SevenNet-0 (machine-learned potential) run on PdF4 (100) (I41md, #109), 9.9 Å thick film finished: E_surf = 0.3 J/m²
DFT-PBE run on CsCl-type CsI (110) (Pm-3m, #221), 9.9 Å thick film finished: mean NN distance = 4.002 Å, distance between the top and bottom atomic planes of the slab = 6.574 Å, shortest interatomic contact = 3.971 Å
DFT-r2SCAN run on TiWN (P3m1, #156), neutral vacancy on the W sublattice, 27-atom supercell, elemental reference states (remark: doubtful: it includes the strain energy of another functional's geometry) finished: defect formation energy = 1.7 eV
DFT (LDA) run on Cd3S2Se (010) (Imm2, #44), 12.6 Å thick film finished: ionization potential (IP) = 6.0 eV
DFT-PBEsol run on YSc4N5 (R-3m, #166), N-site C (site 2 of 3), 1 in every 15 substituted finished: substitution energy E_sub = 4.1 eV
revPBE run on SrF2 (Pnma), (001) surface, 14.8 Å film finished: ionization potential (IP) = 7.0 eV; vs expt.: SrF2 (Fm-3m): ionisation energy 10.96 eV (printed as work function, Fermi energy plus half the gap)
DFT (LDA) run on SnPtS2Se2 (P2/m, #10) (remark: doubtful: it includes the strain energy of another functional's geometry) finished: enthalpy of formation = -0.4 eV/atom
PET-MAD-S 1.6 (machine-learned potential) run on TaTe4 (100) (P4/mcc, #124), 19.9 Å thick film finished: E_surf = 0.1 J/m²
r²SCAN+rVV10 run on GaS (P63mc, #186), freestanding sheet, 3 layers thick finished: ionization potential (IP) = 6.0 eV; vs expt.: GaS (P63/mmc): ionisation energy 6.5 eV (ultraviolet photoemission in ultrahigh vacuum)
DFT-PBEsol run on WMoSi4 (100) (C2/m, #12), 15.6 Å thick film finished: mean NN distance = 2.563 Å, distance between the top and bottom atomic planes of the slab = 14.18 Å, shortest interatomic contact = 2.516 Å
DFT-PBE run on PbBr2, Pb-site Sb in a sheet, x_Sb = 25% finished: E_vac − E_CBM = 4.8 eV
DFT-PBE run on B20 ReSi finished: near-Fermi-level density of states (DOS, window half-width ≈ 0.2 eV) = 0.642 states/eV per atom
HSE06@PBE run on vacancy-ordered double perovskite Cs2PbCl6 (Fm-3m), (110) surface, 7.7 Å film finished: ionization potential (IP) = 8.3 eV
MACE-MPA-0 (machine-learned potential) run on FeB-type TiSi (Pnma), (010) surface, 7.2 Å film finished: E_surf = 1.9 J/m²
DFT-PBE run on LiNbO3-type LiTaO3 (11-20), 5.1 Å thick film finished: E_surf = 1.0 J/m²
HSE06@PBE run on CdZn2S2Se (100) (Imm2, #44), 3.9 Å thick film finished: E_vac − E_CBM = 3.2 eV
r²SCAN+D3(BJ) run on zinc blende HgSe (110), 10.9 Å thick film finished: ionization potential (IP) = 5.4 eV; vs expt.: HgSe (F-43m): ionisation energy 5.8 eV (photoelectric threshold)
DFT-PBEsol run on Mg4P2Se (P4/mmm, #123), Se-site Sb, 1 in every 4 substituted finished: near-Fermi-level density of states (DOS, window half-width ≈ 0.4 eV) = 0.482 states/eV per atom
r²SCAN+D3(BJ) run on BSb (110) (F-43m, #216), 9.2 Å thick film finished: E_surf = 1.5 J/m²
DFT-r2SCAN run on GaAl3O6 (R3), neutral Al vacancy (site 1 of 3), 40-atom cell, from the pure elements finished: defect formation energy = 12.9 eV
PBEsol+D3(BJ) run on Sb4SeTe5, neutral vacancy on the Te sublattice (site 1 of 3) in a sheet, 20 atoms per supercell (remark: doubtful) finished: ionization potential (IP) = 4.6 eV
DFT-r2SCAN run on B2 AgCd finished: near-Fermi-level density of states (DOS, window half-width ≈ 0.2 eV) = 0.241 states/eV per atom, mean Fermi velocity ⟨vF⟩ = 16.11 10⁵ m/s
RPBE run on HfZr2Se6, freestanding sheet finished: ionization potential (IP) = 5.3 eV
DFT-r2SCAN run on Cr3Si-type Mo3Si, neutral H interstitial defect, 32 atoms per supercell finished: near-Fermi-level density of states (DOS, window half-width ≈ 0.4 eV) = 0.454 states/eV per atom
DFT-r2SCAN run on CsLi3S2 (P-3m1, #164), S-site As, 1 in every 12 substituted finished: calculated largest energy gap near the Fermi level = 1.957 eV, calculated E_LUMO − E_HOMO = 0.000 eV
DFT-PBE run on Ga2ScAlO6 (Cm) finished: GaAlO3–GaScO3 mixing energy (C2/m endmembers as reference) = 30.11 meV/atom
PBE0 run on InAlPAs (Pm) finished: calculated largest energy gap near the Fermi level = 2.423 eV, calculated E_LUMO − E_HOMO = 2.423 eV
DFT-PBE run on CuBiOTe (P4/nmm, #129), neutral Te on the Bi site, 32 atoms per supercell finished: near-Fermi-level density of states (DOS, window half-width ≈ 0.4 eV) = 0.192 states/eV per atom
DFT-PBEsol run on TaNb2CN2 (P-6m2, #187), with +1.5% equibiaxial strain parallel to (0001) in the ordered crystal's frame finished: near-Fermi-level density of states (DOS, window half-width ≈ 0.4 eV) = 0.400 states/eV per atom
PET-OMat-S (machine-learned potential) run on Ta2NbRu3 (110) (P4/mmm, #123), 6.4 Å thick film finished: E_surf = 2.3 J/m²
MACE-MPA-0 (machine-learned potential) run on Al2CS (R3m, #160) finished: average volume per atom = 16 Å³/atom
DFT-PBEsol run on InSb, (110)-oriented film, t ≈ 9 Å, outermost Sb atoms replaced with P finished: calculated minimum direct band gap = 0.449 eV